r2SCAN+D3(BJ) gives Zr2TiPtS8 in P2/m (+3.6% uniaxial strain along [010], other dimensions held) an E_strain of 12.32 meV atom⁻¹ and an applied uniaxial stress (σ > 0 for tension) of 5.261 GPa.
EAM (force field) gives Co2PtNi in Pmma a polycrystalline shear modulus in the Voigt-Reuss-Hill approximation of 57.29 GPa, a Young's modulus (Voigt–Reuss–Hill average) of 156.2 GPa, a Hill-averaged Poisson ratio of 0.363, a polycrystalline longitudinal sound velocity of 4.516 km s⁻¹, a transverse wave speed c_T in a polycrystalline solid of 2.092 km s⁻¹ and a θ_D from the mean sound velocity of 308.3 K.
GGA-PBEsol gives monoclinic Ti2Al2O7 in C2/c (at 12 GPa) an average volume per atom of 10.2 A^3/atom.
SevenNet-l3i5 (machine-learned potential) predicts that CeZnGe in P63/mmc has a polycrystalline shear modulus in the Voigt-Reuss-Hill approximation of 32.31 GPa, a Young's modulus (Voigt–Reuss–Hill average) of 83.29 GPa, a C11 of 122.5 GPa, a C12 of 49.93 GPa, a C13 of 45.69 GPa and a C33 of 79.24 GPa.
SevenNet-l3i5 (machine-learned potential) predicts that tetragonal Pd2Ir2SbAs in P4mm has a lowest zone-centre optic mode frequency (negative when imaginary) of 57.34 cm^-1.
LDA predicts that orthorhombic P2S2Se in Immm has a lowest zone-centre optic mode frequency (negative when imaginary) of -212.4 cm^-1.
GGA-PBEsol gives Ni2In in Pnma a formation enthalpy of -0.08 eV per atom.
HSE gives tetragonal In2AgAsS2 in I-4m2 a calculated VBM–CBM gap of 0.81 eV.
GFN1-xTB (tight binding) predicts that Nb2Si5C4Ge3 in R3m (at 1 GPa) has a DOS near E_F (about ±0.4 eV) of 0.762 states/eV per atom.
LDA predicts that hexagonal niobium dicarbide in P6/mmm (on the lattice of NbB2) has a DOS near E_F (about ±0.2 eV) of 0.497 states/eV per atom and a ⟨v_F⟩ of 7.737 10⁵ m/s.
GGA-PBEsol predicts that orthorhombic HgCdSSe in Ima2 has a ΔE vs. Pmm2 order of -0.513 meV atom⁻¹.
HSEsol predicts that orthorhombic TlSnAgS3 in Cmcm (+1.6% biaxial strain in the (001) plane) (remark: doubtful) has an Im(ñ) at 589 nm of 0.567.
r²SCAN gives tetragonal Ru3NbTa2 in P4/mmm (at 20 GPa) a cell parameter a of 2.994 Å, a cell parameter along the c axis of 9.935 Å, a density ρ of 14.13 g/cm3, a ⟨d_NN⟩ of 2.647 Å, a shortest Ru–neighbor distance in the first coordination shell of 2.606 Å and a maximum distance from Ru to its first-shell neighbors of 3.171 Å.
vdW-DF-cx gives rhombohedral LaFCl2 in R3m an orientationally averaged effective hole mass (harmonic average) of 1.099 m0.
r²SCAN gives monoclinic NiNa4O4 in C2/m a formation enthalpy of -1.33 eV per atom.
HSE predicts that trigonal AlIn3NSb3 in P3m1 (remark: without LO-TO splitting) has a maximum zone-center phonon frequency (no LO-TO splitting) of 520 cm^-1.
r2SCAN-L gives orthorhombic Ti2Ca3O7 in Imm2 an orientationally averaged effective hole mass (harmonic average) of 1.477 m0.
rVV10 gives monoclinic C31H19N3 in Cc an average volume per atom of 10.0 A^3/atom. When it is measured, the volume is 10.31 Å³/atom (102 K, diffraction).
LDA predicts that Ta2Re2S5Te3 in P3m1 has a calculated VBM–CBM gap of 0.00 eV.
SevenNet-0+D3(BJ) (machine-learned potential) predicts that orthorhombic CAuClSe in Cmcm (-1% biaxial strain in the (010) plane) (remark: doubtful: it relaxed to a cell whose proportions differ from the given one's by over 8%) has an E_strain of 0.384 meV atom⁻¹ and an average in-plane normal stress (+ tensile, − compressive) of -0.184 GPa.
r²SCAN predicts that tetragonal Hg2SnPb2Se5 in I4mm has a formation enthalpy of -0.38 eV per atom.
vdW-DF-cx predicts that rhombohedral WNb3SeTe7 in R3m (remark: doubtful: it includes the strain energy of another functional's geometry) has a formation enthalpy of -0.34 eV per atom.
HSE06+BSE predicts that trigonal strontium metatantalate in P-31m (+1.2% biaxial strain in the (10-10) plane) has an E_b (lowest direct exciton) of 1.137 eV, a first bright exciton energy E_X of 4.925 eV and a n at 589 nm including e–h interaction of 2.087.
LDA gives trigonal Ti3S2Se2Te2 in P3m1 a DOS near E_F (about ±0.2 eV) of 0.685 states/eV per atom.